First-principles data

Formula, Symmetry, Case, Method, Remark, Result, lab value
Na3RuO4, C2/m, -, DFT (r2SCAN), -, spin polarisation of the current along its most favourable direction 0.0 %; largest altermagnetic band splitting 0.00 eV; avg. altermagnetic splitting ΔE_avg 0.000 eV, -
Cs2NaMnCl6, P42/mnm, -, DFT (PBE), -, magnetic moment 0.40 μ_B/atom, -
Rb8(O2)Br6, I4/mmm, start: HSE06, G₀W₀@HSE06, -, "min. Eg^dir (G0W0, HSE06 start) 4.73 eV; excess of the smallest direct quasiparticle bandgap over the fundamental one in one-shot GW from HSE06 0.03 eV", -
Y4Th3O12, P-1, -, DFT (r2SCAN), -, magnetic moment 0.00 μ_B/atom, -
vacancy-ordered double perovskite Cs2TiBr6, -, -, r2SCAN+rVV10, -, volume 33.3 Å3/atom, -
Ra3BaCo4O12, Imm2, -, r2SCAN+U, the magnetic order is undecided, maximum magnetic moment on an individual atom 0.98 μ_B; μ_0M_s 0.00 T; min(E_non-FM) − EFM 0.0 meV per magnetic atom, -
NaB3O5, C2/c, -, r2SCAN+rVV10, -, volume 9.5 Å3/atom, NaB3O5 (P21/c): volume 11.12 Å³/atom (diffraction)
KGeCl3, P21/m, "gap: G0W0, wavelength: 589, thickness: 500", DFT (r2SCAN), -, computed EP at the smallest direct gap 1.09 eV, -
Cs2Zn3N2S, R-3m, -, DFT (r2SCAN), -, ΔEf -0.31 eV/atom, -
Li4AgI5, Cc, -, DFT (PBE), -, mass density 3.76 g/cc; formation energy with respect to competing phases 1 meV/atom; cohesive energy 2.60 eV/atom, -
CuNiFe4O8, C2/m, -, r2SCAN+U, -, volume 10.5 Å3/atom, -
Ba3FeO4, R-3c, -, r2SCAN+U, -, maximum magnetic moment on an individual atom 3.17 μ_B; μ_0M_s 0.00 T; min(E_non-FM) − EFM -1 meV per magnetic atom, -
KMo2Br7, Fmm2, -, hybrid DFT (HSE06), -, ΔEf -1.00 eV/atom, -
Ni6CoO7, R3m, -, r2SCAN+U, -, mass density 6.54 g/cc; formation energy with respect to competing phases 54 meV/atom, -
TiCu2, Cmcm, element: H, DFT (r2SCAN), -, avg. E_bind of interstitial H 0.19 eV/atom; relative volume change on filling with hydrogen 4.7 %; moles of H atoms taken up per mole of host formula units 1; energy above the convex hull of competing phases when fully loaded with hydrogen 116 meV/atom; volume expansion per absorbed hydrogen atom 1.9 Å^3, -
NaCoSnO4, P-6, -, DFT (r2SCAN), -, computed direct gap Eg^dir 1.85 eV, -